Task: estimate the HSEsol result for SrB₆ [Pm-3m].
Answer: lattice constant a 4.166 Å
Experimentally, it has a = 4.2 Å (CaB6 type (D21)).

Q: What does HSE06 give for zircon-type BiVO₄?
A: The calculated least direct gap is 3.87 eV.

Q: What does BLYP give for Bi₂MnTe₄ [R-3m] (remark: it relaxed far from the starting structure)?
A: The energy of formation is -0.19 eV/atom.

Task: estimate the PBEsol+U result for BaCuB2O5 [C2] (remark: on the crystal relaxed again in that, with a U of 7 eV on Cu).
Answer: static permittivity 8.6
In experiments on BaCuB2O5 (C2), the static permittivity is 7.3 (ceramic, microwave frequency).

Q: What does r2SCAN+D4 give for CeRhAs [Pnma]?
A: The bulk modulus is 107 GPa.
In experiments on it, the bulk modulus is 70 GPa (250 K, synchrotron powder XRD in a diamond anvil cell to 2.5 GPa).

Task: estimate the r2SCANh result for MnPSe₃ [R-3].
Answer: volume 24.8 Å³/atom

Q: What does PBEsol give for Ru2MnGe [Fm-3m]?
A: The spin moment of Mn is 2.92 μB.
Measurements on Ru2MnGe (Fm-3m) find an ordered moment of 3.8 μB (for Mn, neutron diffraction).

Task: estimate the BLYP result for rock salt SrSe.
Answer: static permittivity 12.6
In the lab, it shows a static permittivity of 8.5.

Q: What does vdW-DF-cx give for Rb₃Ta₂AsS₁₁ [Cc]?
A: The energy of formation is -0.91 eV/atom.

Q: What does r2SCAN+D3 give for Zr₅Ge₃ [P6₃/mcm]?
A: The energy of formation is -0.90 eV/atom.

Q: What does r2SCAN0 give for Rb2TeI6 [Fm-3m] (on the r2SCAN+rVV10 structure)?
A: The calculated band gap is 2.37 eV.
In the lab, Rb2TeI6 (P4/mnc) shows an optical gap of 1.46 eV (300 K, diffuse reflectance).

Task: estimate the r2SCANh result for β-NaFeO₂ (remark: in its own antiferromagnetic order).
Answer: net moment 0.00 μB/atom
Experimentally, NaFeO2 (R-3m) has a saturation moment per atom of 1.25 μB (in a saturating field, pulsed-field magnetization to 25 T).

Q: What does rev-vdW-DF2 give for marcasite-type OsP₂?
A: The volume is 14.9 Å³/atom.
Measurements on it find a volume of 14.45 Å³/atom (120 K, diffraction).

Task: estimate the AM05 result for perovskite KCoF3 [Pm-3m] (remark: the highest polar mode's).
Answer: TO phonon at Γ 409 cm⁻¹

Q: What does PBE+D3 give for Fe3Al [Fm-3m]?
A: The spin moment of Fe is 2.36 μB.
Experiment gives Fe3Al (Fm-3m) an ordered moment of 2.14 μB (ordered bcc, for Fe, Fe site with eight Fe neighbours).

Task: estimate the SCAN result for Ba₂Cu₃O₄Cl₂ [I4/mmm].
Answer: spin moment of Cu 0.68 μB
When it is measured, the ordered moment is 0.61 μB (for Cu, 5 K, neutron powder diffraction).

Task: estimate the BEEF-vdW result for Rh2TiSn [I4/mmm].
Answer: volume 16.0 Å³/atom

Q: What does PBE give for monoclinic B₂S₃ [P2₁/c] (remark: it relaxed far from the starting structure)?
A: The lattice constant a is 5.043 Å, the lattice constant b is 10.946 Å, the lattice constant c is 19.394 Å and the cell angle β is 90.79 degrees.

Task: estimate the PBE, Reuss's bound, as under hydrostatic pressure result for titanite-type CaSi2O5 [C2/c].
Answer: bulk modulus 155 GPa
Experimentally, CaSi2O5 (C2/c) has a bulk modulus of 178.2 GPa (titanite structure, A2/a, isothermal, high-pressure phase, K' fixed at 4, high-pressure X-ray diffraction).

Task: estimate the B3LYP result for chalcopyrite CuFeS₂.
Answer: lattice constant a 5.405 Å and lattice constant c 10.632 Å
Measurements on it find a = 5.25 Å (chalcopyrite).

Task: estimate the vdW-DF3-opt2 result for orthorhombic perovskite SmFeO₃ (remark: in its own antiferromagnetic order; 4f moments left out).
Answer: net moment 0.00 μB/atom
Experimentally, it has a saturation moment per atom of 0.0082 μB (orthoferrite, in a saturating field, weak ferromagnetic moment of canted antiferromagnet).

Q: What does revPBE+D3 give for monoclinic SmPO₄ (remark: of the electrons alone, at long wavelengths)?
A: The refractive index is 1.87 and the birefringence is 0.0742.

Task: estimate the r2SCAN+rVV10 result for alunite (KAl₃(SO₄)₂(OH)₆).
Answer: elastic constant C33 79.4 GPa, elastic constant C44 51.1 GPa and elastic constant C66 74.4 GPa

Task: estimate the r2SCAN+D4 result for berndtite (SnS₂) [P-3m1].
Answer: lattice constant a 3.663 Å and lattice constant c 6.008 Å
Measurements on SnS2 (P-3m1) find a = 3.646, c = 5.893 Å (trigonal layered, single crystal, single-crystal XRD).

Task: estimate the PBE+D3 result for K₂AgVS₄ [Fddd].
Answer: energy of formation -0.96 eV/atom

Q: What does BLYP give for rock-salt SmTe [Fm-3m] (4f electrons in the valence)?
A: The lattice constant a is 6.679 Å.
Measurements on it find a = 6.594 Å (cubic).

Task: estimate the revPBE+D3 result for bcc Cr.
Answer: elastic constant C33 496 GPa, elastic constant C44 114 GPa and elastic constant C66 114 GPa
Measurements on it find a C44 of 100 GPa (bcc).

Q: What does PBE0 give for CsCl-type HfRu?
A: The energy of formation is -1.05 eV/atom.
When it is measured, the formation enthalpy is -184 kJ/mol (by calorimetry).

Task: estimate the revPBE result for RbBO2 [R-3c].
Answer: lattice constant a 13.484 Å and lattice constant c 8.407 Å
In the lab, it shows a = 13.21, c = 7.78 Å.

Task: estimate the B3LYP result for Ag₂MoI₄O₁₄ [C2/c].
Answer: lattice constant a 13.013 Å, lattice constant b 5.936 Å, lattice constant c 18.177 Å and cell angle β 98.02 degrees

Task: estimate the r2SCAN result for Ba₂In₂Se₅ [Pbca].
Answer: energy of formation -1.52 eV/atom

Q: What does revPBE+D3 give for ErFeO3 [Pnma]?
A: The lattice constant a is 5.612 Å, the lattice constant b is 7.573 Å and the lattice constant c is 5.216 Å.
Experimentally, it has a = 5.582, b = 7.591, c = 5.263 Å (diffraction, on the paper's own axes).